At the rVV10 level, an isolated sheet of Ge1 Hg2 O4 (Fddd, no. 70) (2 layers) shows a theoretical E_gap of 2.17 eV.
At the r2SCAN level, AlBNAs (Cm) shows a theoretical E_gap of 0.00 eV.
At the revPBE level, the (001) surface of galena (PbS) (Fm-3m) (8.8 Å film) shows a theoretical E_gap of 0.95 eV. As measured, bulk PbS (Fm-3m) has a band gap of 0.41 eV (powder, diffuse reflectance).
According to PBE, an isolated sheet of S1 Sb3 Sc1 Te5 has a theoretical E_gap of 0.65 eV.
According to HSE06@PBE, a sheet of alpha-GeSe (Pnma) (3 layers) has a theoretical E_gap of 1.39 eV. Measurements on GeSe (Pnma) find a band gap of 1.26 eV (nanostructure, 4 layers, diffuse reflectance).
At the PBE+D3(BJ) level, the (11-20) surface of CdZnO2 (R3m) (3.4 Å film) shows a theoretical E_gap of 1.63 eV.
According to LDA, K1 O3 Rb1 Sn2 (R-3m, no. 166) has a theoretical E_gap of 0.69 eV.
At the SCAN level, a (110)-oriented surface of Al1 Ru1 Ti2 (P4/mmm, no. 123) (8.8 Å film) shows a theoretical E_gap of 0.00 eV.